La(IO3)3 (Cc): calculated and measured properties

Volume. Calculations give 15.64 Å³/atom with r²SCAN. Experiment gives 15.50 Å³/atom (293 K, diffraction) and 15.54 Å³/atom (diffraction).